- CsCl-type HfRu: optB88-vdW ΔE<sub>f</sub> -0.81 eV/atom [measured: formation enthalpy = -183.6 kJ/mol (calorimetry)]
- rock salt CsH in Fm-3m, #225: MACE-MPA-0 (a learned potential that was trained on PBE), at its own relaxed structure and not DFT's ΔE<sub>f</sub> -0.14 eV/atom [measured: formation enthalpy = -54.18 kJ/mol (298 K)]
- ZrGeTe<sub>4</sub> in Cmc2<sub>1</sub>, #36: r²SCAN ΔE<sub>f</sub> -0.60 eV/atom
- C49 ZrSi<sub>2</sub>: BLYP ΔE<sub>f</sub> -0.42 eV/atom [measured: formation enthalpy = -159 kJ/mol (298 K)]
- perovskite GdScO<sub>3</sub>: r²SCAN ΔE<sub>f</sub> -3.80 eV/atom
- Cr3Si-type Nb<sub>3</sub>Al: LDA ΔE<sub>f</sub> -0.18 eV/atom [measured: formation enthalpy = -77 kJ/mol, or -0.2 eV/atom (powder, 298 K, Knudsen effusion vapour pressure)]
- B2 ScPt in Pm-3m: PBE ΔE<sub>f</sub> -1.22 eV/atom [measured: formation enthalpy = -209.6 kJ/mol]
- CsPbI2Br in Pnma: PBE ΔE<sub>f</sub> -1.14 eV/atom
- BiTaO<sub>4</sub> in Pnna, #52: PBE ΔE<sub>f</sub> -2.22 eV/atom
- spinel Co<sub>3</sub>S<sub>4</sub>: HSE06+D3 ΔE<sub>f</sub> -0.69 eV/atom [measured: formation enthalpy = -347.5 kJ/mol (linnaeite, 298 K)]
- hauerite (MnS<sub>2</sub>) in Pa-3, #205: SCAN ΔE<sub>f</sub> -0.67 eV/atom [measured: formation enthalpy = -223.8 kJ/mol (hauserite, 298.15 K)]
- 1T-GeI<sub>2</sub>: vdW-DF3-opt2 ΔE<sub>f</sub> -0.34 eV/atom [measured: formation enthalpy = -92 kJ/mol (298 K)]
- cubic SrF<sub>2</sub> in Fm-3m, #225: r2SCAN+D4 ΔE<sub>f</sub> -4.27 eV/atom [measured: formation enthalpy = -1216.3 kJ/mol (298 K)]
- rock salt MgO: PBE+D3 ΔE<sub>f</sub> -2.82 eV/atom [measured: formation enthalpy = -143.9 kcal/mol (rock salt)]
- RbCuZrS<sub>3</sub> in Cmcm, #63: optB88-vdW ΔE<sub>f</sub> -1.41 eV/atom
- carlinite (Tl<sub>2</sub>S): HSE06+D3 ΔE<sub>f</sub> -0.35 eV/atom [measured: Tl2S (R-3): formation enthalpy = -22.7 kcal/mol (298 K)]